{"formula": "cubic TiH3", "sg": "Pm-3n", "xc": "DFT-r2SCAN", "volume per atom [Å3/atom]": 6}
{"formula": "tetragonal NaMn2SbSe", "sg": "I4mm", "xc": "DFT-r2SCAN", "volume per atom [Å3/atom]": 26}
{"formula": "monoclinic Sr(ClO2)2", "sg": "C2", "xc": "DFT-r2SCAN", "volume per atom [Å3/atom]": 16, "expt.": "Sr(ClO2)2 (Ccce): volume = 16.28 Å³/atom (293 K, diffraction)"}
{"formula": "orthorhombic W2NiB2", "sg": "Immm", "xc": "DFT-r2SCAN", "volume per atom [Å3/atom]": 10}
{"formula": "cubic BaPbAlNbO6", "sg": "F-43m", "xc": "DFT-r2SCAN", "volume per atom [Å3/atom]": 12}
{"formula": "orthorhombic HfFeSi", "sg": "Pnma", "xc": "r²SCAN+rVV10", "volume per atom [Å3/atom]": 15}
{"formula": "calcite-type AlBO3", "xc": "r²SCAN+rVV10", "volume per atom [Å3/atom]": 8, "expt.": "volume = 7.91 Å³/atom (diffraction)"}
{"formula": "orthorhombic TbCrC2", "sg": "Pnma", "xc": "DFT-r2SCAN", "volume per atom [Å3/atom]": 12}
{"formula": "rhombohedral TlYSe2", "sg": "R3m", "xc": "DFT-r2SCAN", "volume per atom [Å3/atom]": 29}
{"formula": "orthorhombic ThScTl5In", "sg": "Immm", "xc": "r²SCAN+rVV10", "volume per atom [Å3/atom]": 26}
{"formula": "monoclinic PNO4", "sg": "P2_1/c", "xc": "r²SCAN+rVV10", "volume per atom [Å3/atom]": 13}
{"formula": "triclinic SnPO3F", "sg": "P1", "xc": "DFT-PBEsol", "volume per atom [Å3/atom]": 17, "expt.": "SnPO3F (P21/c): volume = 14.88 Å³/atom (diffraction)"}
{"formula": "hexagonal LaMgZn", "sg": "P-62m", "xc": "DFT-r2SCAN", "volume per atom [Å3/atom]": 25}
{"formula": "tetragonal Na2BaAg2Se3", "sg": "P-4m2", "xc": "r²SCAN+rVV10", "volume per atom [Å3/atom]": 25}
{"formula": "orthorhombic BaGe", "sg": "Cmcm", "xc": "DFT-r2SCAN", "volume per atom [Å3/atom]": 33, "expt.": "volume = 32.45 Å³/atom (diffraction)"}
{"formula": "trigonal CaCuZnP2", "sg": "P3m1", "xc": "DFT-r2SCAN", "volume per atom [Å3/atom]": 18}
{"formula": "AgPb3BiTe5", "sg": "R3m", "xc": "r²SCAN+rVV10", "volume per atom [Å3/atom]": 32}
{"formula": "tetragonal inverse spinel Mg2SnO4", "xc": "DFT-HSE06", "volume per atom [Å3/atom]": 11}
{"formula": "triclinic Pb2B2O5", "sg": "P-1", "xc": "DFT-r2SCAN", "volume per atom [Å3/atom]": 14}
{"formula": "cubic Fe3AlH", "sg": "Pm-3m", "xc": "DFT-r2SCAN", "volume per atom [Å3/atom]": 10}
{"formula": "LiCaFeAs2", "sg": "P21/c", "xc": "DFT-PBEsol", "volume per atom [Å3/atom]": 19}
{"formula": "fcc LaH3", "xc": "DFT-r2SCAN", "volume per atom [Å3/atom]": 11}
{"formula": "tetragonal Tl2ZnGeO4", "sg": "I-4", "xc": "DFT-r2SCAN", "volume per atom [Å3/atom]": 16}
{"formula": "triclinic MoRe2Se4", "sg": "P-1", "xc": "r²SCAN+rVV10", "volume per atom [Å3/atom]": 21}
{"formula": "trigonal CeCd2O2F4", "sg": "P-3m1", "xc": "r²SCAN+rVV10", "volume per atom [Å3/atom]": 14}
{"formula": "δ-BiB3O6", "xc": "DFT-HSE06", "volume per atom [Å3/atom]": 9, "expt.": "BiB3O6 (C2): volume = 11.13 Å³/atom (diffraction)"}
{"formula": "AcAsTe", "sg": "P21/m", "xc": "r²SCAN+D4", "volume per atom [Å3/atom]": 32}
{"formula": "NaPaKr2Cl6", "sg": "Fm-3m", "xc": "r²SCAN+rVV10", "volume per atom [Å3/atom]": 31}
{"formula": "rhombohedral Li3MgSi2", "sg": "R3m", "xc": "DFT-r2SCAN", "volume per atom [Å3/atom]": 17}
{"formula": "rhombohedral As2Te2Se", "sg": "R-3m", "xc": "r²SCAN+D4", "volume per atom [Å3/atom]": 27}
{"formula": "cubic TlPbLuF6", "sg": "F-43m", "xc": "DFT-r2SCAN", "volume per atom [Å3/atom]": 21}
{"formula": "trigonal Nb4C3S", "sg": "P3m1", "xc": "DFT-r2SCAN", "volume per atom [Å3/atom]": 12}